Computed values

Calculations on ZnNiRhSc [F-43m, cubic] with vdW-DF-cx yield an atomic volume of 14.0 Å³/atom.
With GGA-PBEsol, we obtain for Sc4BiSb3 [Cmmm] an atomic volume of 24.9 Å³/atom.
With MS1, we obtain for AgNi3Ru2 [P4/mmm, tetragonal] an atomic volume of 12.5 Å³/atom.
With DFT-LDA, we obtain for ordered Mg0.75Zn0.25Se [Amm2, orthorhombic] an atomic volume of 26.0 Å³/atom.
Calculations on ZrPtSn [F-43m] (+1.5% uniaxial strain along [001]) with BEEF-vdW yield an atomic volume of 22.3 Å³/atom.
Calculations on SnCdTl2Te3Se [Cm, monoclinic] with GGA-PBEsol yield an atomic volume of 29.2 Å³/atom.
Calculations on MoZn3N4 [Pmn2_1, orthorhombic] (-2% biaxial strain in the (001) plane) with r²SCAN yield an atomic volume of 11.8 Å³/atom. In experiments on unstrained MoZn3N4 (Pmn21), the volume is 12.33 Å³/atom (295 K, diffraction).
With PBEsol+D3, we obtain for Ba2HgP2 [I4/mmm] an atomic volume of 33.5 Å³/atom.
Calculations on PbB2ZrSO5 [P1, triclinic] with r²SCAN yield an atomic volume of 14.0 Å³/atom.
Calculations on AlGa4BN6 [R3, rhombohedral] (+1% uniaxial strain along [0001]) with r²SCAN yield an atomic volume of 10.2 Å³/atom.
Calculations on CsCl-type RuSi [Pm-3m] (-2.4% uniaxial strain along [111]) with GGA-PBEsol yield an atomic volume of 12.2 Å³/atom.
Calculations on FeCsF6 [R-3m, rhombohedral] with HSE yield an atomic volume of 18.4 Å³/atom.
Calculations on W3Ta2Zr [P4/mmm, tetragonal] with MS1 yield an atomic volume of 17.2 Å³/atom.
Calculations on VLiF6 [C2/m, monoclinic] (-1.2% uniaxial strain along [001]) with GGA-PBEsol yield an atomic volume of 13.3 Å³/atom.
With PET-OMat-S (machine-learned potential), we obtain for La2NiIr [Cm] an atomic volume of 28.6 Å³/atom.
With SCAN+rVV10, we obtain for Zr2N2O [I4/mmm] an atomic volume of 17.7 Å³/atom.